Computed values

Ca2Ni3Si2 (space group C2/m) was studied in r²SCAN, where its volume equals 16.9 Å³/atom.

Ga$_{8}$Ag$_{3}$Y$_{3}$ (space group #71) was studied in r²SCAN, where its volume equals 18.8 Å³/atom.

TaHfTe$_{4}$ (space group #10) was studied in r2SCAN+rVV10, where its volume equals 29.5 Å³/atom.

Within r²SCAN, Cu$_{2}$ZrTeSeS (space group C2/m) is found to have a volume of 22.0 Å³/atom.

Within r²SCAN, TmFe6Ge6 (space group Immm) is found to have a volume of 14.1 Å³/atom.

Pd$_{6}$CrTe (space group #123) was studied in r²SCAN, where its volume equals 15.7 Å³/atom.

Cr$_{2}$Ca$_{2}$N$_{3}$ (space group #12) was studied in r²SCAN, where its volume equals 13.3 Å³/atom.

Within r2SCAN+rVV10, AcCaNaBr$_{6}$ (space group #163) is found to have a volume of 34.5 Å³/atom.

Within r²SCAN, Rh$_{5}$Fe$_{2}$Ge (space group #55) is found to have a volume of 13.6 Å³/atom.

Within r²SCAN, Pt$_{3}$Ni$_{6}$La$_{2}$Ca (space group #166) is found to have a volume of 16.2 Å³/atom.

NpRb$_{2}$Cs$_{3}$F$_{9}$ (space group #164) was studied in r2SCAN+U, where its volume equals 25.4 Å³/atom.

Lu2Rh2O7 (space group Fd-3m) was studied in r²SCAN, where its volume equals 11.4 Å³/atom.

Within r²SCAN, LaRhPb (space group P-62m) is found to have a volume of 24.0 Å³/atom.

Within r²SCAN, ordered Zr$_{0.75}$Ti$_{0.25}$Mn$_{2}$ (space group #1) is found to have a volume of 16.1 Å³/atom.

HgCaNaF$_{6}$ (space group #102) was studied in r²SCAN, where its volume equals 15.3 Å³/atom.

Within r2SCAN+rVV10, C$_{15}$H$_{11}$ClN$_{4}$ (space group #2) is found to have a volume of 9.8 Å³/atom.

Bi$_{3}$Au$_{2}$ (space group #11) was studied in r2SCAN+rVV10, where its volume equals 27.8 Å³/atom.

TiCu$_{3}$Br$_{2}$F$_{6}$ (space group #12) was studied in r2SCAN+U, where its volume equals 18.3 Å³/atom.

Au$_{4}$Mg$_{2}$Ba$_{3}$ (space group #12) was studied in r²SCAN, where its volume equals 29.3 Å³/atom.

Within r²SCAN, Sr3CaRh8 (space group R3m) is found to have a volume of 18.6 Å³/atom.

BiNa$_{2}$Fr (space group #59) was studied in r2SCAN+rVV10, where its volume equals 40.9 Å³/atom.

FeNb$_{4}$Ge (space group #124) was studied in r²SCAN, where its volume equals 16.5 Å³/atom.

Within r²SCAN, Li$_{2}$ThAs$_{2}$O$_{8}$ (space group #14) is found to have a volume of 13.0 Å³/atom. Experimentally, Li2ThAs2O8 (P21/c) has a volume of 13.12 Å³/atom (293 K, diffraction).

Within r²SCAN, Mg3ZnS4 (space group P-43m) is found to have a volume of 21.9 Å³/atom.

PtPd$_{3}$Ca$_{2}$Sb$_{4}$ (space group #115) was studied in r²SCAN, where its volume equals 22.6 Å³/atom.

Rb2TeI6 (space group Fm-3m) was studied in r2SCAN+rVV10, where its volume equals 43.1 Å³/atom.

Within r2SCAN+rVV10, ScMgNaBr$_{6}$ (space group #163) is found to have a volume of 28.2 Å³/atom.

RuCu$_{2}$KBr$_{8}$ (space group #2) was studied in r2SCAN+rVV10, where its volume equals 28.1 Å³/atom.

BiAu$_{2}$Sr (space group #225) was studied in r2SCAN+rVV10, where its volume equals 24.4 Å³/atom.

Within r2SCAN+U, IrGa$_{2}$CoO$_{8}$ (space group #65) is found to have a volume of 9.9 Å³/atom.

IrK$_{2}$CsO$_{4}$ (space group #139) was studied in r²SCAN, where its volume equals 19.8 Å³/atom.

Within r²SCAN, Sr6Cr9O2S22 (space group R-3) is found to have a volume of 20.7 Å³/atom.